Calculated properties

| Compound | Space group | Case | Method | Remark | Result | lab value |
|---|---|---|---|---|---|---|
| tetragonal SrRuN2 | P4/nmm | same cell size and shape as SrSnN2 | r2SCAN | - | density of states within about 0.2 eV of the Fermi energy 0.596 states/eV per atom | - |
| orthorhombic MoAg | Cmmm | - | vdW-DF2 | doubtful: it relaxed to a cell whose proportions differ from the given one's by over 8% | formation energy per atom 0.5 eV per atom | - |
| orthorhombic InGaAsBi | Pmm2 | - | LDA | - | shear modulus (VRH average) 24.09 GPa; isotropic Young's modulus in the Voigt–Reuss–Hill (VRH) scheme 62.55 GPa | - |
| trigonal PbHgSeTe | P3m1 | - | PET-OMat-S (machine-learned potential) | - | elastic modulus C44 1.55 GPa; ν (Hill average) 0.451; longitudinal wave velocity of the polycrystalline aggregate 2.288 km/s; vt (polycrystal) 0.682 km/s; Debye temperature ΘD from the average sound velocity 68.07 K | - |
| tetragonal Cs2LiSbCl6 | P4/mmm | ordered, space group P4/mmm, 33% unlike pairs | PET-OMat-S+D3(BJ) (machine-learned potential) | - | cell volume per atom 30 Å3/atom | - |
| monoclinic TiV2NbO8 | C2/m | - | PBE | without LO-TO splitting | highest Γ-point phonon frequency 713 cm-1 | - |
| cubic Ba2NbRuO6 | Fm-3m | - | PBE | - | total magnetic moment per atom 0.1 Bohr magnetons per atom | - |
| cinnabar-type CdTe | P3121 | +1.5% biaxial strain parallel to (0001) | r2SCAN | - | E(ε) − E(0) 2.300 meV atom⁻¹; mean in-plane stress (negative in compression) 0.875 GPa | - |
| Al2SeS | Pmn21 | - | HSE06@PBE | - | calculated energy band gap 2.5 eV | - |
| monoclinic AlNbO4 | C2/m | -0.5% [001] uniaxial strain | PBEsol | - | first-shell O bond distance (max.) 2.178 angstrom; mean transverse strain ε_trans 0.149 % | - |
| trigonal BaSr2Ti3O9 | P-3m1 | - | MACE-MPA-0 (machine-learned potential) | - | elastic modulus C44 101.4 GPa; ν (Hill average) 0.245; longitudinal wave velocity of the polycrystalline aggregate 7.725 km/s; vt (polycrystal) 4.487 km/s; Debye temperature ΘD from the average sound velocity 637.9 K | - |
| tetragonal Sr6CN2S | P4/mmm | - | SevenNet-0 (machine-learned potential) | - | minimum optical phonon frequency ω_min at the Γ point (imaginary modes negative) -145.7 cm-1 | - |
| tetragonal Co3TeF12 | I4/mmm | - | PBE+U | - | highest spin magnetic moment among all atomic sites 3.250 μB | - |
| cubic AlP | - | +1.6% biaxial strain parallel to (001) | PET-OMat-S (machine-learned potential) | - | minimum optical phonon frequency ω_min at the Γ point (imaginary modes negative) 417.1 cm-1 | - |
| cubic MnTe | Fm-3m | +0.5% biaxial strain parallel to (111) | HSE06 | not the ground state | calculated energy band gap 0.0 eV | unstrained MnTe (P63/mmc): band gap = 1.27 eV |
| hexagonal SbVSe4 | P63/mmc | (0001)-plane biaxial strain: -3.6%, cell clamped out of plane | PBE+D3(BJ) | - | density of states within about 0.4 eV of the Fermi energy 0.609 states/eV per atom; DOS spin polarization near EF 16.26 %; highest spin magnetic moment among all atomic sites 0.799 μB; E(ε) − E(0) 21.76 meV atom⁻¹; mean in-plane stress (negative in compression) -4.296 GPa | - |